Calculated properties

* In2Ga2BAs5 [Cm, No. 8]: r2SCAN+SOC me* 0.24 m_0
* TeSe2 [C2, No. 5], neutral lithium interstitial (Li_{i}), Te-rich environment, 24 atoms per supercell: rVV10 formation energy E_f -0.63 eV
* silver permanganate (AgMnO4) [P2_1/c, No. 14], (010) facet, slab thickness = 12.5 Å: r2SCAN+rVV10 calculated Eg^dir 0.907 eV
* HfPd2Si2 [I4/mmm]: DFT (PBEsol) volume 15.4 Å³ per atom
* Rb5H3Cl2 [C2/m, No. 12], neutral vacant hydrogen site (VH) (6-fold site), 30-atom simulation cell: r2SCAN meta-GGA average outward displacement of the defect's nearest neighbors 0.108 Å, maximum host-atom displacement 0.112 Å
* wolframite-type iron vanadate: DFT-LDA (remark: not the ground state) largest single-site spin moment (m_max) 3.482 Bohr magnetons; vs experimental value: FeVO4 (P-1): ordered moment = 4.51 μB (for Fe, the largest of three sites, along the ellipse's major axis, at 2 K, by neutron diffraction)
* Mg2CdZnSe4 [Cm, No. 8]: MACE-MPA-0 (machine-learned potential) lowest zone-centre optic mode frequency (negative when imaginary) 39.50 1/cm
* V2OF4 [C2/c, No. 15]: DFT-LDA largest single-site spin moment (m_max) 1.855 Bohr magnetons
* K2NaBi [P6_3/mmc, No. 194], neutral vacant potassium site (VK), 32-atom supercell, elemental reference states: PET-OMat-S (machine-learned potential) formation energy E_f 0.83 eV
* Al2PAs [R3m, No. 160], neutral vacant arsenic site (VAs) (site 4 of 4), 48-atom simulation cell: DFT (PBEsol) (remark: doubtful: the moment doesn't fit the electron count, so bands are partly filled on this k-mesh) total spin magnetic moment of the cell 0.759 Bohr magnetons, largest single-site spin moment (m_max) 0.058 Bohr magnetons
* RhPt2Ga2 [P-3m1, No. 164], (0001) facet, slab thickness = 10.4 Å: r2SCAN+SOC (remark: doubtful) DOS within ~0.2 eV of EF 0.396 states/eV per atom
* TaW2SnS8 [Cm, No. 8], 2D sheet, 1 ML: r2SCAN+SOC electron work function 5.94 eV
* NaBiZr2O6 [R3, No. 146], tin substituting for bismuth (SnBi), 1/4 substitution: HSE06 hybrid DFT calculated largest gap near EF 1.659 eV, calculated E_LUMO − E_HOMO 1.342 eV, total spin magnetic moment of the cell 1 Bohr magnetons, largest single-site spin moment (m_max) 0.226 Bohr magnetons
* Y2CuSe [Cmcm, No. 63], (100) facet, slab thickness = 7.7 Å: r2SCAN meta-GGA DOS within ~0.2 eV of EF 0.856 states/eV per atom
* HfScGe2Sb2 [Imma, No. 74]: SCAN calculated VBM–CBM gap 0.00 eV
* wurtzite GaAs [P63mc], Hf substituting for Ga, 6.25% Hf: HISS (remark: doubtful: the moment doesn't fit the electron count, so bands are partly filled on this k-mesh) calculated largest gap near EF 1.617 eV, calculated E_LUMO − E_HOMO 0.000 eV, total spin magnetic moment of the cell 0.750 Bohr magnetons, largest single-site spin moment (m_max) 0.230 Bohr magnetons; vs experimental value: undoped GaAs (cubic, F-43m): band gap = 1.4 eV (298 K)